Calculated properties

Ga3Al2Sb5 in R3m, +4.5% biaxial strain in the (0001) plane
functional: PBE
average volume per atom: 32.2 Å³/atom

tetragonal ordered KAgSe0.5Te0.5 in P4mm, biaxial ε∥ = +1%, (001) plane
functional: PBEsol
lowest zone-centre optic mode frequency (negative when imaginary): 17.47 1/cm

hexagonal Ag2CoCu in P-6m2, biaxial ε∥ = +1%, (0001) plane
functional: PBE
net magnetization: 0.44 μB/atom

CdInAlO4 in R3m
functional: TPSS
remark: doubtful: the differences between the cells may be largely numerical noise or rounding
average electron effective mass: 0.21 m_0

Sn2PtS4Se2, sheet, +1.6% biaxial strain in its plane
functional: HSE06@PBE
E_vac − E_CBM: 4.69 eV

4H-carborundum in P63mc, biaxial ε∥ = +1.5%, (0001) plane
functional: MACE-MPA-0 (machine-learned potential)
average volume per atom: 10.9 Å³/atom
measured: unstrained SiC (R3m): volume 10.33 Å³/atom (diffraction)

B27 titanium monosilicide, [100] axis strained uniaxially by +1%
functional: r²SCAN
DOS within ~0.2 eV of EF: 0.286 states/eV per atom

monoclinic SSeSn in Cc, [010] axis strained uniaxially by -0.8%
functional: LDA
average electron effective mass: 0.25 m_0